When a (110)-oriented Cr$_3$C$_2$ surface (space group Cmcm) (thickness t = 5.3 Å) is calculated with HSE06, the calculated energy gap is 0.00 eV. Experiment gives bulk Cr3C2 (Pnma) a band gap of 0 eV (metallic, no gap).
We ran r2SCAN+SOC on a Sc atom occupying a Nb lattice site (ScNb) in Nb$_3$Te$_4$ (space group P6$_3$/m) (with 16.7% scandium) and found that its average DOS within approximately ±0.4 eV of the Fermi level is 0.441 states/eV per atom.
We ran PBEsol on Al substituting for Pt in V7Pt (space group Im-3m) (1 in 4) and found that its average DOS within approximately ±0.4 eV of the Fermi level is 1.196 states/eV per atom.
We ran r2SCAN+D3(BJ) on a sheet of WSTe (space group Pm) (2-layer slab) and found that its electron affinity χ is 3.83 eV.
We ran r²SCAN on PdAu2Sn2 (space group C2/c) (remark: doubtful) and found that its average DOS within approximately ±0.2 eV of the Fermi level is 0.337 states/eV per atom.
We ran PBEsol on Sr substituting for Ba in BaLaTi2O6 (space group P4/mmm) (1 in 4) and found that its ΔE$_{sub}$ is -0.02 eV.
We ran r²SCAN on neutral Ca on the Ag site (CaAg) in AgPt$_3$Ca$_4$ (space group R$\bar{3}$m) (32-atom cell, μ$_i$ = μ$_i$(pure element)) and found that its defect formation energy is 0.80 eV.
When Y3PdCu2 (space group P4/mmm) is calculated with PET-OMat-S (machine-learned potential), the lowest optical phonon frequency at Γ (imaginary shown as negative) is 64.29 cm^-1.
When AlInPAs (space group I2$_1$2$_1$2$_1$) is calculated with r2SCAN+D3(BJ)-ATM, the calculated largest E$_g$ near the Fermi energy is 1.775 eV and the calculated ε(lowest unoccupied) − ε(highest occupied) is 1.775 eV.
We ran rev-vdW-DF2 on Se$_5$S$_3$ (space group P1) and found that its arithmetic mean of the Voigt and Reuss shear moduli is 8.75 GPa, its Hill Young's modulus E$_H$ is 21.95 GPa, its highest Γ-point phonon frequency of the simulation cell is 386.6 cm^-1, its mixing energy relative to Se and S in the C2/c structure is 25.01 meV per atom and its isotropic Poisson ratio (VRH) is 0.254.
When a neutral H interstitial in Sc2TiMnSi2 (space group P-4m2) (24-atom cell, from the pure elements) is calculated with r²SCAN (remark: doubtful), the defect formation energy is -0.42 eV.
We ran PBEsol+D3(BJ) on AuCu (space group R-3m) (remark: doubtful: it includes the strain energy of another functional's geometry) and found that its ΔH$_f$ is 0.06 eV/atom. In experiments on AuCu (phase not stated), the formation enthalpy is -4.46 kcal/mol (298.15 K).
When Se substituting for Br in LiBr (space group F-43m) (1 in 27) is calculated with r²SCAN, the total magnetization of the cell is 1 Bohr magnetons and the maximum site-projected spin moment is 0.569 Bohr magnetons.
When a (110)-oriented PdIrHfSc surface (space group F$\bar{4}$3m) (thickness t = 9.2 Å) is calculated with vdW-DF-C09, the vacuum work function is 3.55 eV.
When a Sn atom occupying a Sc lattice site (SnSc) (site 1 of 2) in GaScO$_3$ (space group R3) (1 in every 8 substituted) is calculated with LDA, the total magnetization of the cell is 0.925 Bohr magnetons and the maximum site-projected spin moment is 0.271 Bohr magnetons.
When a Ge atom occupying a Sn lattice site (GeSn) (site 3 of 6) in Sn$_2$CuAu (space group P1) (1 in every 12 substituted) is calculated with PBEsol, the average DOS within approximately ±0.4 eV of the Fermi level is 0.369 states/eV per atom.
We ran r2SCAN+D3(BJ) on a neutral Mg vacancy in MgCdZn2Te4 (space group R3m) (32-atom cell) (remark: doubtful: the moment doesn't fit the electron count, so bands are partly filled on this k-mesh) and found that its total magnetization of the cell is 1.482 Bohr magnetons and its maximum site-projected spin moment is 0.175 Bohr magnetons.
When a neutral Sr vacancy (8-fold site) in Sr3Cr2O8 (space group C2) (26-atom cell) is calculated with r²SCAN, the total magnetization of the cell is 2 Bohr magnetons and the maximum site-projected spin moment is 0.799 Bohr magnetons.
We ran r²SCAN on elpasolite BiNaCs$_2$Cl$_6$ and found that its lattice parameter a is 10.88 Å. In experiments on it, a = 10.843 Å (298 K, diffraction).
When a (100)-oriented Ni$_5$Ta surface (space group Cmmm) (thickness t = 7.2 Å) is calculated with PBEsol, the vacuum work function is 4.74 eV.
We ran LDA on P substituting for S in ZnGa2S4 (space group P-42m) (1 in 16) (remark: doubtful: it includes the strain energy of another functional's geometry) and found that its ΔE$_{sub}$ is 2.33 eV.
When a Rh atom occupying a Co lattice site (RhCo) in XA-type CoFe$_2$Si (1 in every 8 substituted) is calculated with PBEsol, the lattice parameter a is 5.559 Å, the ⟨d$_{NN}$⟩ (dopant site, 8-fold coordination) is 2.462 Å and the volumetric strain based on volume per atom is 1.397 %.
When Cd substituting for Mg (14-fold site) in Mg3Ag4Al (space group I4/mmm) (1 in 15) is calculated with mBEEF, the average DOS within approximately ±0.4 eV of the Fermi level is 0.230 states/eV per atom.
When Zn$_2$Pt$_3$Ti$_2$ (space group R$\bar{3}$m) is calculated with PBEsol, the volume per atom is 15.8 Å³/atom.
When a (11$\bar{2}$0)-oriented Al$_2$MnMo$_3$C$_2$ surface (space group P3m1) (thickness t = 7.4 Å) is calculated with r²SCAN, the calculated energy gap is 0.00 eV.
We ran r2SCAN+D3(BJ) on a sheet of AgBSe2 (space group P-1) (1 layer) and found that its energy of cleavage is 0.22 J/m².
When a neutral Sn vacancy in Hf3SnN2 (space group P63/mmc) (36-atom cell) is calculated with r2SCAN+SOC, the average DOS within approximately ±0.4 eV of the Fermi level is 0.340 states/eV per atom.
We ran PBEsol on Fe$_6$BSi$_2$ (space group P$\bar{6}$2m) and found that its volumetric mass density is 7.133 g/cm^3, its ⟨d$_{NN}$⟩ is 2.234 Å, its lattice parameter a is 6.126 Å, its lattice constant c is 2.879 Å and its Si–neighbour distance averaged over the 9 closest atoms is 2.379 Å.
We ran PBEsol on a neutral Sr vacancy in Sr2Au4InGa3 (space group P-4m2) (30-atom cell) and found that its average DOS within approximately ±0.4 eV of the Fermi level is 0.451 states/eV per atom.
We ran r2SCAN+D3(BJ)-ATM on GaAuZr (space group Pnma) and found that its volume per atom is 17.9 Å³/atom.
We ran vdW-DF-cx on a neutral Ni vacancy defect (VNi) in NiCo$_3$ (space group P6$_3$/mmc) (24-atom simulation cell) and found that its average DOS within approximately ±0.4 eV of the Fermi level is 0.950 states/eV per atom, its spin polarization near E$_F$ is -55.90 %, its total magnetization of the cell is 32.63 Bohr magnetons and its maximum site-projected spin moment is 1.665 Bohr magnetons.
We ran AM05 on a (010)-oriented In$_3$AgAu$_2$YCa$_2$ surface (space group Amm2) (thickness t = 13.5 Å) (remark: doubtful: it includes the strain energy of another functional's geometry) and found that its surface energy γ is 1.08 J/m².